- NiGaO3 [R3m]: r2SCAN+U total magnetic moment per atom 0.20 μB/atom
- rhombohedral CoAl3O6 [R-3, #148]: r²SCAN shear modulus 161 GPa, Young's modulus 401 GPa
- CrTe [Fm-3m], (210) surface: r²SCAN γ_surf 0.52 J/m2
- tetragonal CsSi [I41/acd, #142]: diffusion Monte Carlo on cohesion (with LDA's fixed nodes, against r2SCAN) DMC correction to the cohesive energy -0.03 eV per atom
- cubic ZnSc2Se4 [Fd-3m, #227]: r²SCAN density 4.70 g/cm^3, energy above the convex hull of competing phases 14 meV/atom, cohesive energy (E_coh) 4.44 eV per atom
- tetragonal U3Si [I4/mmm, #139], element: U: r2SCAN, harmonic RMS displacement of U along one axis at 298 K (r2SCAN) 0.069 Å
- trigonal Ni2MoO6 [P-3, #147]: r2SCAN+U density 4.39 g/cm^3, energy above the convex hull of competing phases 54 meV/atom
- orthorhombic ThTe2 [Pnma, #62]: HSE06 calculated smallest valence-to-conduction band separation at the same k-point 0.52 eV
- rhombohedral HgTiO3 [R3c, #161]: r2SCANh enthalpy of formation -2.10 eV per atom
- rhombohedral InAl(BO3)2 [R32, #155]: evGW0 calculated band gap Eg 6.86 eV
- CdCo3S4 [P-43m]: r²SCAN atomic volume 19.8 Å³ per atom
- cubic Ti3Mn3C [Fd-3m, #227]: PBEsol density 6.31 g/cm^3, energy above the convex hull of competing phases 76 meV/atom, density of states at the Fermi level 0.79 per eV per atom
- tetragonal CaSc2Rh3 (001) [P4/mmm, #123]: r²SCAN work function 2.38 eV
- monoclinic FeReF7 [C2/c, #15]: r2SCAN+U+rVV10 enthalpy of formation -2.38 eV per atom
- ZnGeN2 [Pmc21]: r²SCAN atomic volume 11.3 Å³ per atom [experimental value: ZnGeN2 (Pna21): volume 11.40 Å³/atom (diffraction)]
- cubic HgTi2Te4 [Fd-3m, #227], double counting: fixed, bands: pbesol, kelvin: 600: PBEsol+DMFT at 600 K with a fixed double counting, paramagnetic DMFT gap in the paramagnetic phase 0.0 eV, DMFT mass enhancement 1.84, coefficient of the T-linear electronic heat capacity per formula unit in DMFT 43.3 mJ/(mol K²), DMFT long-time local moment along one axis in the paramagnetic state, maximum over sites 0.76 μB, largest DMFT instantaneous on-site magnetic moment (z component) 1.65 μB
- monoclinic RbCe3HgO7 [C2/m, #12]: r²SCAN total magnetic moment per atom 0.00 μB/atom
- orthorhombic Cu2Ni2O5 [Pnnm, #58]: r2SCAN+U enthalpy of formation -0.74 eV per atom
- rutile HfO2 [P42/mnm], no spin: r²SCAN atomic volume 12.6 Å³ per atom [experimental value: HfO2 (P21/c): volume 11.53 Å³/atom (diffraction)]
- monoclinic Ti2CrCoAs2 (110) [P21/m, #11]: r2SCAN+rVV10 work function 4.13 eV
- LiV3Se4 [P-43m], (310) surface: r²SCAN (remark: perhaps lowered by a distortion) γ_surf 0.58 J/m2
- orthorhombic GeV2S5 [C222, #21]: r2SCAN+rVV10 enthalpy of formation -0.88 eV per atom
- orthorhombic La2Fe3CoGe4 [C222, #21]: r²SCAN density 7.27 g/cm^3, energy above the convex hull of competing phases 65 meV/atom, density of states at the Fermi level 0.42 per eV per atom
- tetragonal Ti6CuGa [I4/mmm, #139]: r²SCAN total magnetic moment per atom 0.00 μB/atom